ZrTaC2 (space group Pmm2), -0.5% biaxial strain parallel to (010) by MACE-MPA-0 (machine-learned potential) => cell volume per atom 12.5 Å3/atom
rhodochrosite (manganous carbonate), uniaxial strain ∥ [11-20]: +1% by PET-OMat-S (machine-learned potential) => cell volume per atom 10.8 Å3/atom [lab value: unstrained MnCO3 (R-3c): volume = 10.32 Å³/atom (diffraction)]
LaH2F (space group P6/mmm), -2% uniaxial strain along [11-20] by PET-OMAD-S (machine-learned potential) => cell volume per atom 16.9 Å3/atom
B4N3P (space group Imm2) by GFN1-xTB (tight binding) => cell volume per atom 10.3 Å3/atom
BiRuSc2O6 (space group R3) by AM05 => cell volume per atom 12.5 Å3/atom
Fe4Ni (space group Fmmm) by MACE-MPA-0 (machine-learned potential) => cell volume per atom 11.8 Å3/atom
CrZrCN (space group R3m), -0.5% biaxial strain parallel to (0001) by PBEsol (remark: not the ground state) => cell volume per atom 10.3 Å3/atom
Cu (space group Fm-3m), at 9 GPa by PBEsol => cell volume per atom 10.7 Å3/atom [lab value: Cu (Fm-3m) at ambient pressure: volume = 11.81 Å³/atom (diffraction)]
BaAl2HfO6 (space group P4/mmm) by LDA => cell volume per atom 10.1 Å3/atom
Be4CuZn (space group F-43m) by PBEsol => cell volume per atom 9.1 Å3/atom
bismuth monotelluride (BiTe) (space group R-3m), +2.25% biaxial strain parallel to (0001) by GFN1-xTB (tight binding) (remark: doubtful: it relaxed to a cell whose proportions differ from the given one's by over 8%) => cell volume per atom 28.1 Å3/atom [lab value: unstrained BiTe (P-3m1): volume = 33.94 Å³/atom (diffraction)]
MgSnCSe (space group R3m) by PET-MAD-S 1.6 (machine-learned potential) => cell volume per atom 22.0 Å3/atom
berlinite aluminium orthophosphate, pressurized to 20 GPa by MACE-MPA-0+D3(BJ) (machine-learned potential) => cell volume per atom 9.5 Å3/atom [lab value: AlPO4 (P3121) at ambient pressure: volume = 12.89 Å³/atom (diffraction)]
Ge3SSeTe (space group P3m1) by PET-OMat-S (machine-learned potential) => cell volume per atom 24.4 Å3/atom
ZrNbF6 (space group Fm-3m) by PBE => cell volume per atom 18.2 Å3/atom
Zn3HgSeSTe2 (space group P3m1) by PBEsol => cell volume per atom 25.8 Å3/atom